First-principles data

At the r2SCAN meta-GGA level, GaAl3O6 in P-1 shows a modulus of rigidity (G) of 104 GPa and an E of 266 GPa. At the r2SCAN+rVV10 level, AgInAl2As2S2 in P-4m2 shows a volume per atom of 23.1 Å3/atom. According to r2SCAN meta-GGA, Y11ThTa3TcO28 in P2 has a maximum local moment m_max of 1.75 μ_B, a magnetisation μ0M of 0.00 T and an energy by which FM order is favored over the best competing order of -3 meV per magnetic atom. At the the study of adsorption in HSE06 (starting from r2SCAN's structures) level, the (11-1) surface of PtIn in C2/m shows an E_ads(H) from HSE06 of -0.40 eV, an E_ads(S) from HSE06 of -0.51 eV and a hydrogen adsorption energy minus sulfur adsorption energy with the HSE06 hybrid functional of 0.11 eV. According to r2SCAN+rVV10, OsSbS in P21 has a modulus of rigidity (G) of 103 GPa and an E of 253 GPa. At the r2SCAN meta-GGA level, an O interstitial (O_i) in Nb6SbTe in Pm-3 shows a change in total cell magnetisation on addition of one oxygen atom of 0.00 μ_B. According to r2SCAN meta-GGA, Hf3TiN4 in R-3m has an enthalpy of formation of -1.88 eV atom⁻¹. According to r2SCAN meta-GGA, Ag7ZnGa7ReTe4S12 in P1 has a volume per atom of 23.2 Å3/atom. According to DFT (PBEsol), InS in Cm has an incompressibility of 22 GPa. At the HSE06+D3 level, GeO2 in P63/mmc shows a calculated Eg^dir of 3.18 eV, a calculated band gap in the presence of spin-orbit coupling of 2.72 eV, a mass per unit volume of 5.44 g cm⁻³ and an energy relative to the most stable decomposition products of 853 meV/atom. As measured, GeO2 (amorphous) has an optical gap of 5.6 eV (absorption edge, fused glass). As measured, GeO2 (rutile, P42/mnm) has a band gap of 4.68 eV (10 K, optical absorption). As measured, GeO2 (α) has a density of 6.239 g/cm³. According to r2SCAN+rVV10, PbS4 in P41212 has an enthalpy of formation of -0.20 eV atom⁻¹. At the r2SCAN+rVV10 level, NaCuReCl6 in P21 shows a volume per atom of 22.9 Å3/atom. At the r2SCAN+U+rVV10 level, a (010)-oriented Cu2NiO4 surface in C2/c shows a γ_surf of 0.84 J/m2. At the r2SCAN meta-GGA level, La5RhS4 in I4/m shows a volume per atom of 26.0 Å3/atom. At the G0W0 with spin-orbit coupling level, BiIn2O3F3 in Pbcm shows a calculated bandgap energy of 4.12 eV. At the r2SCAN+U+rVV10 level, TiGe6NbMoF24 in P-1 shows an enthalpy of formation of -2.67 eV atom⁻¹. At the r2SCAN meta-GGA level, Li2ZrN2 in R-3m shows an enthalpy of formation of -0.95 eV atom⁻¹. At the r2SCAN+rVV10 level, GdFeSc30Te16Se32 in Fmm2 shows an incompressibility of 48 GPa. At the HSEsol level, BaCN2 in R-3m shows a volume per atom of 19.9 Å3/atom. According to r2SCAN+rVV10, Mn2SnO6 in P-31m has a magnetic moment of 0.00 μ_B/atom. According to r2SCAN meta-GGA, a (211)-oriented La3Cu2Sb4 surface in I-42d has a γ_surf of 0.87 J/m2. At the r2SCAN+rVV10 level, GeSi19C20 in Pm shows a modulus of rigidity (G) of 199 GPa and an E of 462 GPa. According to r2SCAN+rVV10, a (311)-oriented C15 PrOs2 surface has an electron work function of 3.54 eV. At the r2SCAN meta-GGA level, FeSi22O44(PO4) in P1 shows an enthalpy of formation of -2.92 eV atom⁻¹.